Computed values

Q: What does revPBE+D3 give for a (11-20)-oriented surface of ordered Ga0.5Al0.5P (P3m1, #156) (5.8 Å thick film) (remark: doubtful: it includes the strain energy of another functional's geometry)?
A: The surface energy is 1.00 J/m².

Task: estimate the DFT-PBE result for InPPt5 (P4/mmm, #123).
Answer: density of states within about 0.4 eV of the Fermi level 0.253 states/eV per atom

Task: estimate the DFT-r2SCAN result for a (1 0 0)-oriented surface of alpha-bismuth sesquioxide (P2_1/c, #14) (10.8 Å thick film).
Answer: ionization potential 4.66 eV

Q: What does PET-OMAD-S (machine-learned potential) give for a (11-20)-oriented surface of SnTi2 (P6_3/mmc, #194) (7.0 Å thick film)?
A: The surface energy is 1.49 J/m².

Task: estimate the rev-vdW-DF2 result for In3SSe2 (Cm, #8).
Answer: mean electron mass 0.07 electron masses

Q: What does DFT-PBEsol give for CGeSn2 (R3m, #160)?
A: The energy of formation is 0.65 eV per atom.

Q: What does DFT-r2SCAN give for a (1 0 0)-oriented surface of ordered Sn0.25Si0.25Ge0.5 (Pmn2_1, #31) (4.1 Å thick hydrogen-passivated film)?
A: The ionization potential is 5.09 eV.

Q: What does r²SCAN+rVV10 give for a sulfur atom occupying a phosphorus lattice site (next to 6 Mn and 3 Ni) in MnNiP (P-62m, #189) (1 out of 9)?
A: The density of states within about 0.4 eV of the Fermi level is 0.562 states/eV per atom, the spin polarisation near the Fermi level is -18.94 %, the net spin moment of the cell is 26.7 μB and the largest spin moment on one atom is 2.950 μB.

Q: What does DFT-PBE give for Fe2PdPt5 (Fmmm, #69)?
A: The calculated band gap is 0.00 eV.

Q: What does DFT-r2SCAN give for Al3AsPSb (Cm, #8)?
A: The calculated band gap is 1.14 eV.

Task: estimate the DFT-r2SCAN result for a tungsten atom occupying a hafnium lattice site in C3HfNZr3 (R3m, #160) (1 out of 4).
Answer: density of states within about 0.4 eV of the Fermi level 0.218 states/eV per atom

Q: What does BLYP give for a (1 1 0)-oriented surface of germanium (Ia-3, #206) (7.4 Å thick hydrogen-passivated film)?
A: The electron affinity is 3.77 eV.

Q: What does DFT (LDA) give for a lead atom occupying a scandium lattice site in InO4ScZn (R3m, #160) (1 out of 4) (remark: doubtful)?
A: The net spin moment of the cell is 0.117 μB and the largest spin moment on one atom is 0.050 μB.

Task: estimate the LAK result for the (11-20) surface of K4ZnP2 (R-3m) (11.3 Å film) (remark: doubtful: it includes the strain energy of another functional's geometry).
Answer: surface energy 0.34 J/m²

Q: What does DFT-PBE give for the (100) surface of Sc3Al2N5 (C2/m) (17.7 Å film)?
A: The ionization potential is 4.98 eV.

Q: What does DFT (LDA) give for a (0 0 1)-oriented surface of ordered Hf0.5Zr0.5O2 (P2_1/c, #14) (8.0 Å thick film)?
A: The surface energy is 1.74 J/m².

Q: What does DFT-r2SCAN give for a (10-10)-oriented surface of wurtzite Si0.5Ge0.5 (16.9 Å thick hydrogen-passivated film)?
A: The ionization potential is 4.40 eV.

Q: What does PET-OMat-S (machine-learned potential) give for a (11-20)-oriented surface of CrFe2NiTi4 (R3m, #160) (6.3 Å thick film)?
A: The surface energy is 2.13 J/m².

In experiments on SnO2 (rutile, P42/mnm), the ionisation energy is 8.5 eV.
Q: What does DFT-PBEsol give for the (100) surface of α-PbO2-type SnO2 (Pbcn) (9.6 Å film)?
A: The ionization potential is 7.75 eV.

Task: estimate the rev-vdW-DF2 result for a sheet of Janus SnSSe (P3m1) (1 layer) (remark: doubtful).
Answer: ionization potential 6.49 eV

Q: What does DFT-PBE give for Hf5Al2C3 (R-3m)?
A: The energy of formation is -0.81 eV per atom.

Q: What does DFT-PBE give for rock-salt titanium(III) nitride?
A: The density of states within about 0.2 eV of the Fermi level is 0.401 states/eV per atom and the mean Fermi velocity is 7.365 10⁵ m/s.

Q: What does PBE+D3(BJ) give for Sb substituting for Si (site 2 of 2) in α-Si3N4 (P31c) (1 in 12) (remark: doubtful: it includes the strain energy of another functional's geometry)?
A: The substitution energy is 6.75 eV.

Q: What does DFT-PBE give for AlInB4N6 (Cm)?
A: The volume is 10.1 Å³ per atom.

Task: estimate the DFT-r2SCAN result for a (0 1 0)-oriented surface of Ag2AlCu (Cm, #8) (7.4 Å thick film).
Answer: mean distance to the nearest neighbour 2.556 Å, distance between the film's outermost nuclei 5.882 Å and shortest distance between two atoms 2.425 Å

Q: What does DFT-PBE give for a (1 0 0)-oriented surface of ordered Si1.5Ge0.5C (C2, #5) (10.2 Å thick film)?
A: The surface energy is 0.83 J/m².

Q: What does DFT-PBEsol give for Sb substituting for Nb in TaNbN (P3m1) (1 in 9)?
A: The density of states within about 0.4 eV of the Fermi level is 0.468 states/eV per atom.

Q: What does DFT-PBE give for the (10-10) surface of Ta2N (P-3m1) (13.4 Å film)?
A: The density of states within about 0.2 eV of the Fermi level is 0.571 states/eV per atom.

Experimentally, RuAl (Pm-3m) has a formation enthalpy of -120 kJ/mol.
Task: estimate the PET-MAD-S 1.6 (machine-learned potential) result for B2 RuAl (Pm-3m).
Answer: energy of formation -0.71 eV per atom

Q: What does DFT-HSE06 give for a neutral silicon vacancy (site 1 of 11) in GeSi11 (Cm, #8) (36-atom host supercell) (remark: doubtful)?
A: The net spin moment of the cell is 2 μB and the largest spin moment on one atom is 0.203 μB.

Task: estimate the r²SCAN+D3(BJ) result for a neutral Mo vacancy (site 3 of 4) in Mo4SSe7 (P3m1) (36-atom cell) (remark: doubtful: the moment doesn't fit the electron count, so bands are partly filled on this k-mesh).
Answer: net spin moment of the cell 0.739 μB and largest spin moment on one atom 0.107 μB

Q: What does PBE0@PBE give for Br2GeLa2 (R-3m, #166)?
A: The calculated smallest direct gap is 1.498 eV.